Simulation summary

At the GGA-PBEsol level, Cr1 Cu2 N1 Zn1 (P4/mmm, tetragonal) shows a net spin moment of 0.26 Bohr magnetons per atom.

According to GGA-PBEsol, Bi1 Er1 Zr1 (P4/nmm, tetragonal) has a mean atomic volume of 26.4 Å3/atom.

According to r²SCAN, Co2 Cu1 Fe1 Ge8 La4 (Cm, monoclinic) (-1.5% (001) biaxial strain) has a unit-cell parameter a of 8.536 Å, a length of lattice vector b of 8.359 Å, a cell length c of 8.834 Å, a volumetric mass density of 7.460 g/cc, an average nearest-neighbour interatomic distance of 2.558 Å and a d_min(La–first shell) of 3.145 Å.

According to HSE, F1 O1 Pu1 (P4/nmm, tetragonal) has a net spin moment of 1.67 Bohr magnetons per atom.

At the rVV10 level, C4H12Br4CuN2 (C2/c) shows a net spin moment of 0.04 Bohr magnetons per atom.

According to PET-OMat-S (machine-learned potential), As2 Hf1 Ni2 (I4/mmm, tetragonal) has a mean atomic volume of 14.9 Å3/atom.

According to PET-OMat-S (machine-learned potential), S1 Sc2 Zn1 (Cmcm, orthorhombic) (remark: without LO-TO splitting) has a highest optical phonon frequency at Γ of 351 cm-1.

At the HSE level, Cd1 Pb3 Se4 (Amm2, orthorhombic) (P = 3 GPa) shows an optical absorption threshold at 10 per micron of 1.866 eV, a R(589 nm) of 48.65 %, a n at 589 nm of 5.321, a n at 193 nm of 1.197 and an Im(ñ) at 193 nm of 1.999.

At the r²SCAN level, Al3 As1 In2 Sb4 (Cm, monoclinic) shows a mean atomic volume of 30.2 Å3/atom.

According to HSE06+BSE, H4 Si1 (C2/c, monoclinic) (P = 4 GPa) has a median photon energy of the optical transitions of 7.244 eV.

At the r²SCAN+D3(BJ) level, Nb2Mo3Se10 (Cm) (at 2 GPa) shows a mean atomic volume of 20.1 Å3/atom.

At the r²SCAN+D3(BJ) level, Hf2 S6 V1 (R-3, rhombohedral) (P = 1 GPa) shows a unit-cell parameter a of 6.063 Å, a cell length c of 16.96 Å, a volumetric mass density of 5.538 g/cc, an average nearest-neighbour interatomic distance of 2.427 Å, a d_min(Hf–first shell) of 2.511 Å and a largest Hf–ligand distance in the first coordination shell of 2.513 Å.

According to PET-OMat-S (machine-learned potential), C3 Hf1 Ta2 W1 (R3m, rhombohedral) (remark: without LO-TO splitting) has a highest optical phonon frequency at Γ of 697 cm-1.

According to HSE06+D3, C4H20B4Cl2N2O6 (P-1, triclinic) has a mean atomic volume of 9.5 Å3/atom.

According to GGA-PBEsol, PbGa2Se2Te2 (Cccm) has a ΔHf of -0.42 eV/atom.

According to SevenNet-l3i5 (machine-learned potential), Ca2CuWO6 (C2/m) (remark: without LO-TO splitting) has a highest optical phonon frequency at Γ of 771 cm-1.

At the LDA level, Cs1 Pd1 Rb1 Si2 (P3m1, trigonal) shows a bulk elastic modulus of 22 GPa.

At the GGA-PBEsol level, Ga3 Zr2 (Cmcm, orthorhombic) shows a ΔHf of -0.61 eV/atom.

At the BEEF-vdW level, Au2 Li7 (P-31m, trigonal) shows a ΔHf of -0.26 eV/atom.

According to PET-OMat-S (machine-learned potential), Ca1 Sb1 (P63/mmc, hexagonal) (+3% (0001) biaxial strain) has a mean atomic volume of 33.7 Å3/atom.

According to PET-OMAD-S (machine-learned potential), chalcopyrite CdGeP2 (I-42d, tetragonal) (+2.4% (110) biaxial strain) has a mean atomic volume of 22.8 Å3/atom. In the lab, unstrained CdGeP2 (I-42d) shows a volume of 22.15 Å³/atom (diffraction).

At the r²SCAN level, In2 N6 Sc3 Y1 (Amm2, orthorhombic) ((001)-plane biaxial strain: -3.6%, cell clamped out of plane) shows an energy difference ΔE with respect to the unstrained lattice of 52.99 meV atom⁻¹ and an average in-plane stress (σxx + σyy)/2 (tensile > 0) of -20.33 GPa.

At the r²SCAN level, Co3 Sn1 Zn2 (P-3m1, trigonal) (lattice parameters set to Co3Zn2Ge values) shows a N(E) within ~0.2 eV of EF of 0.364 states/eV per atom.

At the GGA-PBEsol level, Ge1 Si1 Ti2 (C2/m, monoclinic) shows a ΔHf of -0.58 eV/atom.